Computed values

| Compound | Space group | Case | Functional | Remark | Volume [Å³ per atom] | experiment |
|---|---|---|---|---|---|---|
| GaAlSb<sub>2</sub> | P-4m2 | - | SCAN | - | 28.8 | - |
| AgCsF<sub>3</sub> | I4/mcm | +1.6% (001) biaxial strain | vdW-DF-cx | - | 17.7 | unstrained AgCsF3 (I4/mcm): volume 17.94 Å³/atom (diffraction) |
| W<sub>4</sub>S<sub>3</sub>Se<sub>5</sub> | Cm | 50% unlike-species pairs, Cm ordering | r²SCAN+D3(BJ) | - | 19.6 | - |
| Ni<sub>2</sub>PtMn<sub>9</sub> | P4/mmm | - | PET-OMat-S (machine-learned potential) | not the ground state | 11.9 | - |